Computed values

Formula; Space group; Case; Theory; Mean atomic volume [Å³/atom]; experiment
FeSi-type cobalt monosilicide; -; -; AM05; 10; -
Al₃CuCo; I4mm, No. 107; under biaxial strain of -2% in the (001) plane; CHGNet 0.3.0 (machine-learned potential); 13; -
tantalum digermanide (TaGe₂); I4/mmm, No. 139; under 3 GPa; PET-OMAD-S (machine-learned potential); 16; TaGe2 (P6222) at ambient pressure: volume 15.79 Å³/atom (diffraction)
ZrHfN₂; C2/m, No. 12; -3% strain applied along the [001] axis; PET-MAD-S 1.6 (machine-learned potential); 12; -
ZrTiSe4; P-4m2; -; PBEsol; 22; ZrTiSe4 (P2/m): volume 23.13 Å³/atom (diffraction)
Ni₃PtSi₄; Pm, No. 6; under biaxial strain of -1% in the (100) plane; PBE; 13; -
cobalt(II) selenide (CoSe); P6₃/mmc, No. 194; -; PET-OMat-S (machine-learned potential); 15; volume 15.12 Å³/atom (diffraction)
CdHgSe2; P4/mmm; started as Amm2; SevenNet-l3i5 (machine-learned potential); 24; -
La5Fe4AuAl15; I4mm; -; PBE; 20; -
VTiBa₂S₆; P-3m1, No. 164; +0.75% strain applied along the [11-20] axis; PBEsol; 22; -
Cd₃S₂Se; P3m1, No. 156; under 3 GPa; PBEsol+U; 25; -
MgLiBi; F-43m; -; PBEsol+SOC; 23; -
PtIrMo₄Nb₂; Pm, No. 6; +0.8% strain applied along the [010] axis; PW91; 16; -
NbZrPb₂O₆; P4mm, No. 99; -; MACE-MPA-0 (machine-learned potential); 15; -
TiCrCN; Cm, No. 8; under biaxial strain of -0.75% in the (001) plane; PBEsol; 9; -
TaHf; R-3m, No. 166; -; PBE; 20; -